Task: estimate the r2SCAN+rVV10, harmonic result for PbSbO2I (space group Cmcm) (element: Sb).
Answer: frequency of the lowest-lying optic mode at the Brillouin-zone centre (r²SCAN, imaginary taken as negative) 57 1/cm, r2SCAN frequency of the highest-lying Γ phonon before the LO-TO correction 542 1/cm, lowest cell-doubling phonon frequency (r2SCAN, negative if imaginary) 30 1/cm, r2SCAN most negative phonon frequency (0 if no imaginary modes) 0 1/cm, max. phonon freq. (r2SCAN) 570 1/cm and first moment of the normalized r2SCAN phonon density of states 204 1/cm

Task: estimate the r2SCAN, harmonic result for alpha-LiGaO2 (space group R-3m).
Answer: frequency of the lowest-lying optic mode at the Brillouin-zone centre (r²SCAN, imaginary taken as negative) 213 1/cm, r2SCAN frequency of the highest-lying Γ phonon before the LO-TO correction 593 1/cm, lowest cell-doubling phonon frequency (r2SCAN, negative if imaginary) 76 1/cm, r2SCAN most negative phonon frequency (0 if no imaginary modes) 0 1/cm, max. phonon freq. (r2SCAN) 681 1/cm and first moment of the normalized r2SCAN phonon density of states 371 1/cm

Task: estimate the r2SCAN, harmonic result for Co2NiBe3 (space group Cmcm) (element: Ni).
Answer: frequency of the lowest-lying optic mode at the Brillouin-zone centre (r²SCAN, imaginary taken as negative) 152 1/cm, r2SCAN frequency of the highest-lying Γ phonon before the LO-TO correction 536 1/cm, lowest cell-doubling phonon frequency (r2SCAN, negative if imaginary) 108 1/cm, r2SCAN most negative phonon frequency (0 if no imaginary modes) 0 1/cm, max. phonon freq. (r2SCAN) 542 1/cm and first moment of the normalized r2SCAN phonon density of states 369 1/cm

Q: What does r2SCAN, harmonic give for zirconium vanadate (space group R-3)?
A: The frequency of the lowest-lying optic mode at the Brillouin-zone centre (r²SCAN, imaginary taken as negative) is 74 1/cm, the r2SCAN frequency of the highest-lying Γ phonon before the LO-TO correction is 1018 1/cm, the lowest cell-doubling phonon frequency (r2SCAN, negative if imaginary) is 7 1/cm, the r2SCAN most negative phonon frequency (0 if no imaginary modes) is 0 1/cm, the max. phonon freq. (r2SCAN) is 1045 1/cm and the first moment of the normalized r2SCAN phonon density of states is 390 1/cm.
Experiment gives ZrV2O7 (Pa-3) a highest zone-centre phonon of 1023 cm⁻¹ (powder, 295 K, Raman).